Simulation summary

Calculations on ordered Sc<sub>0.8</sub>Ga<sub>0.2</sub>N [R-3m, #166] with AM05 yield a computed bandgap energy of 0.29 eV.

Calculations on cubic perovskite CsHgF3 [Pm-3m] with PW91 yield a computed bandgap energy of 1.13 eV.

With PBE, we obtain for a (110) slab of β-HgS [F-43m, #216] (t<sub>film</sub> = 16.6 Å) a computed bandgap energy of 0.30 eV. Experimentally, HgS (F-43m) has an optical gap of 0.54 eV (film, absorption edge from transmission and reflection).

With PBEsol, we obtain for a (11-20) slab of C<sub>2</sub>HfSi [R3m, #160] (t<sub>film</sub> = 8.2 Å) a computed bandgap energy of 0.74 eV.

With optB86b-vdW, we obtain for a 2D form of S<sub>2</sub>Ti [P-3m1, #164] (1-layer-thick film) a computed bandgap energy of 0.00 eV. In the lab, S2Ti (P-3m1) shows a band gap of 1.0 eV (film, 1 layer, ARPES).

Calculations on a 2D form of MoSTe<sub>3</sub>W with rSCAN yield a computed bandgap energy of 0.00 eV.

Calculations on a 2D form of 3R-MoSe<sub>2</sub> (1-layer-thick film) with PBE yield a computed bandgap energy of 1.57 eV. In experiments on MoSe2 (3-layer polytype, R3m), the optical gap is 1.51 eV (nanostructure, 2 layers, photoluminescence).

Calculations on AgNaO<sub>6</sub>TiW [R3, #146] with HSEsol yield a computed bandgap energy of 2.96 eV.

With r²SCAN+rVV10, we obtain for O<sub>3</sub>PbSn<sub>2</sub> [P2<sub>1</sub>/m, #11] a computed bandgap energy of 0.79 eV.

With PBE, we obtain for a (11-20) slab of ordered CdS<sub>0.5</sub>Te<sub>0.5</sub> [R3m, #160] (t<sub>film</sub> = 8.9 Å) a computed bandgap energy of 1.39 eV.

With PBEsol, we obtain for a (010) slab of BaCClNS [P2<sub>1</sub>/m, #11] (t<sub>film</sub> = 4.6 Å) a computed bandgap energy of 4.14 eV.

Calculations on Cd<sub>3</sub>SeTe<sub>3</sub>Zn [R3m, #160] with HSE06 yield a computed bandgap energy of 1.36 eV.

With PW91, we obtain for the (11-20) surface of hexagonal diamond Si [P63/mmc] (9.6 Å film, hydrogen-capped) a computed bandgap energy of 1.38 eV. When bulk Si (4-layer polytype, P63/mmc) is measured, the band gap is 1.2 eV (optical transmission).

Calculations on the (100) surface of Ga5P2As3 [Imm2] (7.9 Å film) with PBEsol+D3(BJ) yield a computed bandgap energy of 1.07 eV. In experiments on bulk GaAs0.6P0.4 (alloy, F-43m), the band gap is 1.91 eV (300 K).

Calculations on a (111) slab of bcc Fe [Im-3m, #229] (t<sub>film</sub> = 4.9 Å) with revPBE yield a computed bandgap energy of 0.00 eV. As measured, bulk Fe (Im-3m) has a band gap of 0 eV (a metal, no gap).

With PBE, we obtain for a (100) slab of HfNZr [Pmn2<sub>1</sub>, #31] (t<sub>film</sub> = 6.5 Å) a computed bandgap energy of 0.00 eV.

Calculations on a (010) slab of AlAsGa<sub>2</sub>Sb<sub>2</sub> [Imm2, #44] (t<sub>film</sub> = 8.5 Å) with WC yield a computed bandgap energy of 0.68 eV.

Calculations on BN [Fmm2, #42] with HSE06@PBE yield a computed bandgap energy of 4.61 eV. As measured, BN (hexagonal, P63/mmc) has a band gap of 5.96 eV.

With RPBE, we obtain for a (010) slab of N<sub>3</sub>NbTi<sub>2</sub> [Immm, #71] (t<sub>film</sub> = 4.3 Å) a computed bandgap energy of 0.00 eV.

Calculations on Al<sub>2</sub>GaInN<sub>12</sub>Sc<sub>8</sub> [P-1, #2] with r²SCAN yield a computed bandgap energy of 1.16 eV.

Calculations on SnO2 [P3221] with HSE06@PBE yield a computed bandgap energy of 3.30 eV. In the lab, SnO2 (phase not stated) shows a band gap of 3.5 eV (before swift heavy ion irradiation).

Calculations on CsNbO<sub>6</sub>W [Imma, #74] with PBEsol yield a computed bandgap energy of 2.80 eV. Experiment gives CsNbO6W (alloy, Fd-3m) a band gap of 3.5 eV (diffuse reflectance).

Calculations on Mg<sub>2</sub>N<sub>5</sub>P<sub>3</sub>Si<sub>4</sub>Zn<sub>2</sub> [P1, #1] with HSE06 yield a computed bandgap energy of 2.67 eV.

Calculations on Cs2PtI6 [Fm-3m] with PBEsol yield a computed bandgap energy of 0.36 eV. When it is measured, the optical gap is 1.3 eV (powder, UV-vis-NIR with integrating sphere).

With HSE06@PBE, we obtain for the (010) surface of M'-YTaO4 [P2/c] (16.3 Å film) a computed bandgap energy of 6.04 eV. When YTaO4 (P2/c) is measured, the optical gap is 5.1 eV (at an unstated temperature, from absorption and luminescence, on a powder).

With HSE06@PBE, we obtain for zinc-blende Si<sub>0.5</sub>Ge<sub>0.5</sub> [F-43m, #216] a computed bandgap energy of 1.14 eV. Experiment gives Si0.5Ge0.5 (alloy, amorphous) an optical gap of 1.45 eV (film, hydrogenated a-Si,Ge:H, about 50 at.% Ge, glow discharge, Tauc plot).

Calculations on a 2D form of ordered InTe<sub>0.75</sub>S<sub>0.25</sub> with PBE0@PBE yield a computed bandgap energy of 2.54 eV.

Calculations on La6Ag2SiGeS14 [P3] with SCAN yield a computed bandgap energy of 2.28 eV.

Calculations on a 2D form of Ga<sub>3</sub>SbTe<sub>6</sub> with PBE yield a computed bandgap energy of 0.29 eV.

With HSE06, we obtain for a 2D form of orthorhombic GeS [Pnma, #62] (1-layer-thick film) a computed bandgap energy of 2.35 eV. Experiment gives GeS (Pnma) a band gap of 1.6 eV (nanostructure, 60 layers, absorption edge).

With HSE06@PBE, we obtain for the (110) surface of zinc-blende SnC [F-43m] (10.8 Å film, hydrogen-capped) a computed bandgap energy of 2.40 eV.

Calculations on a sheet of Ge2Sc2Se5 [P-3m1] (1 layer) with HSE06 yield a computed bandgap energy of 1.36 eV.